Calculated properties

Crystal  Space group  Theory  Linewidth of each of the two Ce(III) emission sub-bands at 300 K [meV]
Rb2LaBrF4  P4/mmm  a calculation of Ce³⁺'s light (PBEsol ΔSCF and a learned potential's force constants)  155
N₄NaSi₂Y  I4̄, #82  a calculation of Ce³⁺'s light (PBEsol ΔSCF and a learned potential's force constants)  154
CaNa₂O₁₂P₄  P4/nbm, #125  a calculation of Ce³⁺'s light (PBEsol ΔSCF and a learned potential's force constants)  134
Ca₂ClF₁₃P₂  P1̄, #2  a calculation of Ce³⁺'s light (PBEsol ΔSCF and a learned potential's force constants)  170